With DFT (LDA), we obtain for the (11-20) SnGeSb2 surface [R3m, no. 160] (4.8 Å film) a computed band gap E_g of 0.00 eV.
Calculations on Sn2SeTe [R-3m, no. 166] with HSE03 yield a computed band gap E_g of 0.00 eV.
With PBE0@PBE, we obtain for the (0001) hexagonal germanium oxide surface (7.7 Å film) a computed band gap E_g of 5.10 eV. Measurements on bulk GeO2 (hexagonal, quartz type, P3121) find a band gap of 6.6 eV.
Calculations on InGa3Se4 [P21/m, no. 11] with PBE+D3(BJ) yield a computed band gap E_g of 0.65 eV.
Calculations on the (010) AgAlSSe surface [Cc, no. 9] (8.3 Å film) with DFT-PBE yield a computed band gap E_g of 1.75 eV.
With DFT-PBEsol, we obtain for the (100) Hf2Al3 surface [Fdd2, no. 43] (4.7 Å film) a computed band gap E_g of 0.00 eV.
Calculations on MoW2O9 [Cmmm, no. 65] with HSE03 yield a computed band gap E_g of 1.00 eV.
With DFT-PBEsol, we obtain for the (110) NbRu2Ti surface [Fm-3m, no. 225] (6.6 Å film) a computed band gap E_g of 0.00 eV.
With HSE06@PBE, we obtain for the (100) GaAl4P5 surface [I-4, no. 82] (8.6 Å film) a computed band gap E_g of 1.29 eV.
With DFT (LDA), we obtain for the (110) PtNiSi2 surface [P4mm, no. 99] (6.9 Å film) a computed band gap E_g of 0.00 eV.
With HSE06+D3(BJ), we obtain for HgZnSeTe [P3m1, no. 156] a computed band gap E_g of 0.61 eV.
Calculations on TaW [Cmmm, no. 65] with RPBE yield a computed band gap E_g of 0.00 eV.
With DFT-r2SCAN, we obtain for the (100) CeCu2Ge2 surface [I4/mmm, no. 139] (4.2 Å film) a computed band gap E_g of 0.00 eV. Experiment gives bulk CeCu2Ge2 (I4/mmm) a band gap of 0 eV (a metal, no gap).
Calculations on anatase-type ZrO2 [I41/amd] with DFT-HSE06 yield a computed band gap E_g of 5.53 eV. As measured, ZrO2 (P21/c) has a band gap of 5.5 eV.
With DFT-PBEsol, we obtain for WZ aluminum arsenide a computed band gap E_g of 1.65 eV. In experiments on AlAs (phase not stated), the band gap is 2.24 eV (4 K).
Calculations on a (110) slab of cadmium(II) oxide (CdO) (about 9 Å thick) with HSE06@PBE yield a computed band gap E_g of 1.39 eV.